DFT results

RbLaO2 [R-3m] was studied in PBEsol, where its static relative permittivity equals 19.3.
Within PBEsol, K2PdH6 [Fm-3m] is found to have a static relative permittivity of 6.0.
Within PBEsol, CdAl2O4 (cadmium aluminum oxide) [R3m] is found to have a static relative permittivity of 12.0.
NaC9H7O7 [P-1] (uniaxial ε_[001] = -1.5%, ε_⊥ = 0) was studied in PBEsol (remark: doubtful: the cell isn't fully relaxed), where its static relative permittivity equals 4.9.
Al4PAs3 [Amm2] was studied in PBEsol (remark: doubtful), where its static relative permittivity equals 11.3.
Within PBEsol, NaAg2GaCl6 [R3] is found to have a static relative permittivity of 10.2.
Ba2Si3O8 (dibarium trisilicate) [P21] (-1.5% equibiaxial strain in (001)) was studied in PBEsol (remark: doubtful: the cell isn't fully relaxed), where its static relative permittivity equals 8.6. When unstrained Ba2Si3O8 (P21/c) is measured, the static permittivity is 8.2 (polycrystal, 98.6% dense, Hakki-Coleman resonator).
Within PBEsol, RbAlBiH [R3m] (remark: doubtful) is found to have a static relative permittivity of 13.3.